DFT results

| compound | symmetry | system | measured | method | remark | result |
|---|---|---|---|---|---|---|
| monoclinic Ge2 O8 Ti1 Zr1 | P2, no. 3 | +0.75% biaxial strain in the (001) plane | - | r2SCAN | - | volume 11.7 Å^3/atom |
| rhombohedral Ge1 O6 Sn1 Zn2 | R3, no. 146 | -2.4% biaxial strain in the (0001) plane | - | PBE+rVV10L | - | computed bandgap energy 2.34 eV |
| tetragonal Ge1 Hf1 O8 Si1 Ti1 | I-4m2, no. 119 | at 10 GPa | - | PBEsol | - | relative change in volume ΔV/V<sub>0</sub> -4.652 % |
| wurtzite ZnTe | P63mc | - | volume = 27.59 Å³/atom (diffraction) | PBEsol | - | volume 28.0 Å^3/atom |
| tetragonal Cr2 O4 Zn1 | I4<sub>1</sub>/amd, no. 141 | - | - | LDA | - | computed bandgap energy 1.07 eV |
| trigonal Mo3 N4 W1 | P-3m1, no. 164 | - | - | PBE | - | volume 10.1 Å^3/atom |
| CsNaPb2F6 | R3 | - | - | PBE | - | electron effective mass m* 0.74 m_0 |
| tetragonal Mg1 Se4 Sn1 Zn1 | I-4, no. 82 | - | - | PBEsol | - | hole effective mass (harmonic mean over directions) 0.390 m_0 |
| orthorhombic Cu1 S2 | Pnnm, no. 58 | - | Cu1 S2 (Pa-3): band gap = 0 eV (a metal, no gap) | PBE | - | computed bandgap energy 0.00 eV |
| rock-salt CdTe | Fm-3m | - | CdTe (F-43m): volume = 34.01 Å³/atom (diffraction) | PET-OMat-S (machine-learned potential) | - | volume 28.9 Å^3/atom |
| orthorhombic Al1 In3 Pt2 | Cmmm, no. 65 | -1.5% biaxial strain in the (001) plane | - | PBEsol | - | maximum first-shell Pt–neighbour separation r<sub>max</sub> 2.822 Å; strain perpendicular to the (001) plane 1.662 % |
| tetragonal As1 In2 P1 | P-4m2, no. 115 | - | - | r2SCAN | without LO-TO splitting | highest-frequency Γ mode without LO–TO splitting 298 cm⁻¹ |
| Al3S4 | Fd-3m | - | - | PET-MAD-S 1.6 (machine-learned potential) | - | longitudinal sound velocity v<sub>l</sub> (polycrystalline) 6.896 km/s; polycrystalline shear wave velocity 3.596 km/s; Debye characteristic temperature from elastic data 455.4 K |
| antiperovskite Ti<sub>3</sub>AlC | - | - | - | LDA | - | volume 13.9 Å^3/atom |
| Ge3Si3N8 | Imm2 | +2.25% biaxial strain in the (100) plane, other dimensions held | - | PBE | - | hole effective mass (harmonic mean over directions) 0.783 m_0; strain energy E<sub>s</sub> 17.93 meV atom⁻¹; average in-plane normal stress (+ tensile, − compressive) 13.20 GPa |
| cubic Au1 Cs2 F6 Pd1 | Fm-3m, no. 225 | - | - | PET-MAD-S 1.6 (machine-learned potential) | - | lowest q = 0 optical phonon frequency ν<sub>opt</sub> (minus sign if imaginary) 62.88 cm⁻¹ |
| MnNiInSn | F-43m | - | - | PBE | - | total magnetic moment per atom 0.99 μB per atom |
| monoclinic Bi2 Co3 S2 | C2/m, no. 12 | - | - | PBE | - | density of states N(E) averaged over approximately E<sub>F</sub> ± 0.4 eV 0.686 states/eV per atom; spin polarization near the Fermi level -12.58 %; maximum spin magnetic moment on a single atom 0.463 μ_B |
| orthorhombic Hf2 N4 Ru1 Zr1 | Pmmm, no. 47 | +1.6% biaxial strain in the (001) plane, other dimensions held | - | r2SCAN | - | density of states N(E) averaged over approximately E<sub>F</sub> ± 0.2 eV 0.342 states/eV per atom; strain energy E<sub>s</sub> 11.03 meV atom⁻¹; average in-plane normal stress (+ tensile, − compressive) 9.795 GPa |
| GeBi3SbS7 | P3m1 | - | - | LDA | - | hole effective mass (harmonic mean over directions) 0.333 m_0 |
| Hg2STe | P-4m2 | +1% uniaxial strain along [001] | - | r2SCAN+rVV10 | - | volume 30.2 Å^3/atom |
| rhombohedral B2 Cd1 O6 Zr1 | R-3, no. 148 | - | - | PBE | - | electron effective mass m* 0.66 m_0 |
| rhombohedral Mg2 Pb2 S5 Sn1 | R3m, no. 160 | - | - | PET-MAD-S 1.6 (machine-learned potential) | - | volume 22.6 Å^3/atom |
| KBiHf2O6 | Amm2 | +2.4% biaxial strain in the (001) plane | - | MS2 | - | computed bandgap energy 3.42 eV |